DFT results

PdSrP [P6₃/mmc, No. 194] by HSE06 hybrid DFT => calculated bandgap 0.00 eV
AgZrCd [P6₃/mmc, No. 194] by DFT-LDA => calculated bandgap 0.00 eV
In₃AlN₂PAs [Pm, No. 6] by HSE06 hybrid DFT => calculated bandgap 0.00 eV
AlCr [Pm3̄m, No. 221] by DFT-LDA (remark: not the ground state) => calculated bandgap 0.00 eV
AuLi₂As [Cmcm, No. 63] by HSE06 hybrid DFT => calculated bandgap 0.00 eV
GaCdCuS₃ [Cm, No. 8], -3% (001) biaxial strain by HSE06 hybrid DFT => calculated bandgap 1.48 eV
SiSn [Imm2, No. 44], -3% uniaxial deformation along [001] by mBJ+SOC => calculated bandgap 0.34 eV
phenacite-type trigermanium tetranitride, at a pressure of 5 GPa by DFT (PBEsol) => calculated bandgap 2.36 eV
alpha-SnS [Pnma] by r2SCAN meta-GGA => calculated bandgap 1.17 eV [measured: band gap = 1.09 eV (orthorhombic (GeS-type, Pnma), single crystal, 300 K, optical absorption)]
chalcopyrite zinc tin nitride [I4̄2d, No. 122], at a pressure of 7.5 GPa by ωB97X => calculated bandgap 6.14 eV
MgSnO3 [P21/m] by HSE06 hybrid DFT => calculated bandgap 4.13 eV [measured: MgSnO3 (phase not stated): optical gap = 3.38 eV (film, direct allowed, spray-deposited from 1:1 Mg:Sn solution, annealed at 500 C, Tauc plot)]
ZrNiF₆ [R3̄m, No. 166], cell parameters taken from PdZrF₆ by HSE06 hybrid DFT => calculated bandgap 6.29 eV
Si₄GeSn₃ [Cmm2, No. 35] by WC+SOC => calculated bandgap 0.00 eV
TiV2Ga3 [Cmmm], -2.4% uniaxial strain along [010] by PBEsol+DMFT => calculated bandgap 0.00 eV
Mg₂Sr₃BaSb₄ [Cm, No. 8] by HISS => calculated bandgap 1.61 eV
In₇PAs₆ [R3m, No. 160], at a pressure of 6 GPa by HISS+SOC => calculated bandgap 1.28 eV
GaCa₂Sr [P4mm, No. 99] by HSE06 hybrid DFT => calculated bandgap 0.00 eV
Na4BaSr3As4 [P-43m] by DFT (PBEsol) => calculated bandgap 1.06 eV
PtSn₂S₃Se₃ [P3m1, No. 156], -1.2% uniaxial deformation along [0001] by HSE06+D3(BJ) => calculated bandgap 0.71 eV
TiCu2Zn [Fm-3m] by WC => calculated bandgap 0.00 eV
CuCoLaLi [C2, No. 5] by r2SCAN meta-GGA => calculated bandgap 0.00 eV
HgMn₃Te₄ [P1, No. 1], +1.5% uniaxial deformation along [010] by HSE12s => calculated bandgap 1.90 eV
platinum [R3̄m, No. 166] by SOGGA => calculated bandgap 0.00 eV [measured: Pt (phase not stated): band gap = 0 eV (a metal, no gap)]
BiIn3S2Te4 [R3m], on the lattice of BiSc3S2Te4 by HSE06+D3(BJ) => calculated bandgap 0.00 eV
PdRu₅Si₄ [P4/mmm, No. 123] by MS2 => calculated bandgap 0.00 eV
Ti2Zr2N [P4/mmm] by HSE06 hybrid DFT => calculated bandgap 0.00 eV
Zn₄MgO₅ [R3̄m, No. 166] by HSE06 hybrid DFT => calculated bandgap 3.24 eV [measured: Zn0.8Mg0.2O (alloy, wurtzite, P63mc): optical gap = 3.75 eV (film, 300 K, nominal composition, Mg fraction 0.1725 by EDX, Tauc plot of absorption)]
fluorite-type cobalt disilicide, +2% equibiaxial strain in (111), other strain components zero by r²SCAN+rVV10 => calculated bandgap 0.00 eV
Li₆S₂Se [I4/mmm, No. 139] by OFR2 => calculated bandgap 3.30 eV
Rb₂SeBr₆ [Fm3̄m, No. 225], cell parameters taken from Rb₂SeCl₆ by HSE06 hybrid DFT => calculated bandgap 2.27 eV
molybdenum monocarbide [Cmcm, No. 63], at a pressure of 4 GPa by PBEsol+DMFT => calculated bandgap 0.00 eV [measured: MoC (NaCl type, Fm-3m) at ambient pressure: band gap = 0 eV (a metal, no gap)]
C16 NiZr₂, uniaxially strained by +2.25% along [110], zero transverse strain by HSE06 hybrid DFT => calculated bandgap 0.00 eV [measured: unstrained NiZr2 (I4/mcm): band gap = 0 eV (a metal, no gap)]